{"formula": "Rh₅Cu₅B₂", "sg": "No. 216", "xc": "r²SCAN", "volume [Å³ per atom]": 11.7}
{"formula": "BaEuAl₄O₈", "sg": "No. 44", "xc": "r²SCAN", "volume [Å³ per atom]": 13.8}
{"formula": "PIO4", "sg": "C2/c", "xc": "r²SCAN", "volume [Å³ per atom]": 14.9}
{"formula": "Cu3Al", "sg": "P4/mmm", "xc": "r²SCAN", "volume [Å³ per atom]": 12.1}
{"formula": "Hf₂Ni₂Rh₄C", "sg": "No. 139", "xc": "r²SCAN", "volume [Å³ per atom]": 13.4}
{"formula": "CeRuIn", "sg": "No. 12", "xc": "r²SCAN", "volume [Å³ per atom]": 22.7}
{"formula": "Tl₂HgI₈", "sg": "No. 12", "xc": "r2SCAN+rVV10", "volume [Å³ per atom]": 41.8}
{"formula": "Cs2Cu3VF12", "sg": "Cm", "xc": "r2SCAN+U", "volume [Å³ per atom]": 15.8}
{"formula": "MgHfPd₃", "sg": "No. 8", "xc": "r²SCAN", "volume [Å³ per atom]": 16.4}
{"formula": "LaThVN₄", "sg": "No. 63", "xc": "r²SCAN", "volume [Å³ per atom]": 13.5}
{"formula": "LaAg₂Zn₄", "sg": "No. 139", "xc": "r²SCAN", "volume [Å³ per atom]": 18.1}
{"formula": "Ba4Y2Cu7O15", "sg": "Cmmm", "xc": "r²SCAN", "volume [Å³ per atom]": 13.3}
{"formula": "AgBi₅Te₈", "sg": "No. 216", "xc": "r2SCAN+rVV10", "volume [Å³ per atom]": 37.5}
{"formula": "SrCoZn2Ga", "sg": "P4/mmm", "xc": "r²SCAN", "volume [Å³ per atom]": 19.8}
{"formula": "RbHgSiTe3", "sg": "C2/m", "xc": "r2SCAN+rVV10", "volume [Å³ per atom]": 35.1}
{"formula": "NpPuO₄", "sg": "No. 166", "xc": "r2SCAN+U", "volume [Å³ per atom]": 13.3}
{"formula": "SrPt₄Bi", "sg": "No. 216", "xc": "r²SCAN", "volume [Å³ per atom]": 19.4}
{"formula": "C₄H₁₆B₁₀", "sg": "No. 15", "xc": "r2SCAN+rVV10", "volume [Å³ per atom]": 8.4, "lab value": "volume 8.89 Å³/atom (173 K, diffraction)"}
{"formula": "BaPt6Si4", "sg": "P1", "xc": "r²SCAN", "volume [Å³ per atom]": 18.6}
{"formula": "Ca₃Mg₄In₄", "sg": "No. 71", "xc": "r²SCAN", "volume [Å³ per atom]": 27.0}
{"formula": "La₂O", "sg": "No. 123", "xc": "r²SCAN", "volume [Å³ per atom]": 23.1}
{"formula": "Sr3CaAu6Sn4", "sg": "R-3m", "xc": "r²SCAN", "volume [Å³ per atom]": 24.6}
{"formula": "Pd₆Si₂B", "sg": "No. 189", "xc": "r²SCAN", "volume [Å³ per atom]": 13.2}
{"formula": "Pt₂CuAu₈", "sg": "No. 12", "xc": "r²SCAN", "volume [Å³ per atom]": 16.6}
{"formula": "Li9Al4", "sg": "C2/m", "xc": "r²SCAN", "volume [Å³ per atom]": 16.7, "lab value": "volume 17.16 Å³/atom (298 K, diffraction)"}
{"formula": "Sc₄NCl₅", "sg": "No. 12", "xc": "r²SCAN", "volume [Å³ per atom]": 19.2}
{"formula": "RbBiGeSe₃", "sg": "No. 11", "xc": "r2SCAN+rVV10", "volume [Å³ per atom]": 31.3}
{"formula": "Co₁₃Ni₁₆", "sg": "No. 217", "xc": "r²SCAN", "volume [Å³ per atom]": 10.8}
{"formula": "Ag₅MgSbO₆", "sg": "No. 163", "xc": "r²SCAN", "volume [Å³ per atom]": 13.3}
{"formula": "Ag₂GaSnTe₄", "sg": "No. 42", "xc": "r2SCAN+rVV10", "volume [Å³ per atom]": 32.4}
{"formula": "La₂Co₂Br", "sg": "No. 187", "xc": "r²SCAN", "volume [Å³ per atom]": 24.9}
{"formula": "Sr2ScMg3Sn4", "sg": "P-4m2", "xc": "r²SCAN", "volume [Å³ per atom]": 28.5}